When TiFe2 (P63/mmc) is measured, the ordered moment is 1.4 μB (for Fe, the largest, on the 6h site, at 4 K).
Task: estimate the DFT-r2SCAN result for C14 Laves phase TiFe2 (P6_3/mmc) (remark: doubtful).
Answer: D(E) averaged from about 0.4 eV below to about 0.4 eV above EF 0.683 states/eV per atom, spin polarization near the Fermi level -12.12 % and largest local spin magnetic moment μ_spin 2.217 Bohr magnetons

Q: What does DFT-PBE give for B6 In1 Ni22 (F-43m)?
A: The theoretical lowest unoccupied minus highest occupied band energy on the Brillouin-zone sampling grid (can exceed the band gap, 0 if smaller than 0.1 eV) is 0.00 eV.

In the lab, NaF (Fm-3m) at ambient pressure shows a volume of 12.44 Å³/atom (303 K, diffraction).
Q: What does DFT-r2SCAN give for rock-salt NaF (Fm-3m) (at 4 GPa)?
A: The volume per atom is 11.2 Å3/atom.

Task: estimate the EAM (force field) result for Al6 Cu1 Pt2 (I4/mmm) (+1.5% isotropic strain within the (001) plane).
Answer: strain energy per atom 1.544 meV atom⁻¹ and mean in-plane stress σ∥ (positive = tensile) 0.963 GPa

Q: What does LAK give for Cd3 Pd1 (Pm-3m)?
A: The formation energy is -0.21 eV per atom.

Task: estimate the MACE-MPA-0 (machine-learned potential) result for Al2 C3 Ta5 (R-3m) (-1% isotropic strain within the (0001) plane).
Answer: volume per atom 13.5 Å3/atom

Task: estimate the HSE06@PBE result for Nb1 O5 Ta1 (P2/m) (-2.4% isotropic strain within the (001) plane).
Answer: theoretical direct band gap 4.782 eV

Task: estimate the HSE06@PBE result for Al2 Bi1 La1 O6 (P4/mmm).
Answer: theoretical band gap 4.34 eV